D022 Mn3Ga: theory against experiment

Lattice constant c: calculated: PBEsol 6.948 Å | experiment: 7.113 Å (D0_22, polycrystal, annealed at 400 C, XRD Rietveld refinement); 7.1 Å (tetragonal); 7.097 Å (tetragonal D0_22, 300 K, X-ray diffraction); 7.12 Å (D022)
Net moment: calculated: LDA 0.353 μB/atom; rSCAN 0.466 μB/atom; revTPSS 0.425 μB/atom; PBE 0.426 μB/atom; PBEsol 0.401 μB/atom; revPBE 0.404 μB/atom; r2SCAN 0.468 μB/atom | experiment: 0.1 μB (saturation moment per atom, D0_22); 0.25 μB (saturation moment per atom, tetragonal D0_22, approximate value)